First-principles data

* ordered Al₀.₇₅Ga₀.₂₅As (space group P4̄3m, No. 215): DFT (PBE) (remark: doubtful) mean clamped-ion dielectric constant 10.72
* ZnCd₅S₆ (space group P31m, No. 157): DFT (PBEsol) (remark: doubtful) mean clamped-ion dielectric constant 6.254, static refractive index n(0) averaged over directions 2.501
* Cs2CdSe2O6 (space group R-3m): DFT (PBEsol) mean clamped-ion dielectric constant 3.442, static refractive index n(0) averaged over directions 1.855, optical birefringence (extraordinary minus ordinary) -0.161
* zinc-blende AlP: DFT (PBEsol) mean clamped-ion dielectric constant 8.321, static refractive index n(0) averaged over directions 2.885, optical birefringence (extraordinary minus ordinary) 0.000; vs measured: electronic permittivity 7.5 (300 K), refractive index 3 (zincblende, 300 K)
* ScCu₂InO₄ (space group P3̄m1, No. 164): DFT-LDA (remark: doubtful) mean clamped-ion dielectric constant 5.738, static refractive index n(0) averaged over directions 2.395
* ScGe₂NbO₈ (space group I4̄m2, No. 119): DFT (PBEsol) mean clamped-ion dielectric constant 5.060, static refractive index n(0) averaged over directions 2.249, optical birefringence (extraordinary minus ordinary) 0.129
* CsRbZrF₆ (space group P3m1, No. 156): DFT (PBEsol) mean clamped-ion dielectric constant 2.303, static refractive index n(0) averaged over directions 1.518, optical birefringence (extraordinary minus ordinary) -0.022
* ordered Ge₂.₅Si₀.₅N₄ (space group I4̄, No. 82): DFT-LDA mean clamped-ion dielectric constant 5.403, static refractive index n(0) averaged over directions 2.324
* Sr₂ZrTiO₆ (space group Fm3̄m, No. 225): DFT (PBEsol) mean clamped-ion dielectric constant 5.348, static refractive index n(0) averaged over directions 2.313, optical birefringence (extraordinary minus ordinary) 0.000
* Al₄TeSSe₂ (space group P3m1, No. 156): r2SCAN+D4 mean clamped-ion dielectric constant 6.097
* ScSi₂TaO₈ (space group I4̄m2, No. 119): DFT (PBE) mean clamped-ion dielectric constant 4.371
* Li2O (space group Fm-3m): DFT (PBE) mean clamped-ion dielectric constant 2.924, static refractive index n(0) averaged over directions 1.710, optical birefringence (extraordinary minus ordinary) 0.000; vs measured: electronic permittivity 2.68 (infrared reflectivity), refractive index 1.64 (at 590 nm)